Computed values

tetragonal HfVO$_{4}$ (P$\bar{4}$2$_{1}$m), -1% isotropic strain within the (001) plane; DFT-PBE; net magnetic moment μ: 0.2 μ_B/atom
tetragonal LaLuAl$_{2}$O$_{6}$ (P4/mmm), at 7.5 GPa; PET-OMAD-S (machine-learned potential); volume: 10 A^3/atom
BaCl2 (P-62m), -1% uniaxial strain along [11-20]; DFT-PBEsol; unit-cell parameter a: 7.982 angstrom; c-axis length: 4.596 angstrom; D$_{calc}$: 4.120 g/cm³; nearest-neighbor distance averaged over all atoms: 3.098 angstrom; d$_{min}$(Ba–first shell): 3.002 angstrom; first-shell Ba bond distance (max.): 3.337 angstrom; vs measured: unstrained BaCl2 (Pnma): density = 3.86 g/cm³ (anhydrous); unstrained BaCl2 (hexagonal, P-62m): a = 8.113, c = 4.675 Å
hexagonal Zn$_{3}$GaPAs$_{2}$ (P$\bar{6}$m2); WC; D(E) averaged from about 0.2 eV below to about 0.2 eV above E$_{F}$: 0.527 states/eV per atom
LaF3 (P-3m1), at 12 GPa; DFT-PBEsol; volume: 15 A^3/atom; vs measured: LaF3 (P-3c1) at ambient pressure: volume = 13.80 Å³/atom (diffraction)
hexagonal Ta$_{2}$VN$_{3}$ (P$\bar{6}$); MACE-MPA-0 (machine-learned potential); wavenumber of the lowest-lying optical phonon at the Brillouin zone centre (negative if imaginary): 67.83 cm-1
tin selenide (SnSe), freestanding sheet, biaxial in-plane strain ε = +2%; PET-OMat-S (machine-learned potential); wavenumber of the lowest-lying optical phonon at the Brillouin zone centre (negative if imaginary): 47.74 cm-1
tetragonal MnPtNi$_{6}$ (P4/mmm); DFT-r2SCAN; D(E) averaged from about 0.2 eV below to about 0.2 eV above E$_{F}$: 1.051 states/eV per atom; spin polarization near the Fermi level: -70.67 %; largest single-site spin moment (m$_{max}$): 3.695 Bohr magnetons
monoclinic Fe$_{2}$CoNiB$_{4}$ (Pm), applied [100]–[010] shear of +3.6%; DFT-PBEsol; nearest-neighbor distance averaged over all atoms: 1.934 angstrom; d$_{min}$(Co–first shell): 2.063 angstrom; first-shell Co bond distance (max.): 2.128 angstrom
tetragonal strontium cobalt tungstate; BLYP; largest single-site spin moment (m$_{max}$): 2.520 Bohr magnetons; vs measured: Sr2CoWO6 (P21/c): ordered moment = 2.35 μB (powder, for Co, 4 K, neutron diffraction)
hexagonal La2O3 (P-3m1); DFT-PBEsol; computed bandgap: 3.8 eV; vs measured: band gap = 5.4 eV (single crystal, optical absorption edge)
chalcopyrite AgGaS2 (I-42d); DFT-PBE; m$_{e}$*: 0.14 mₑ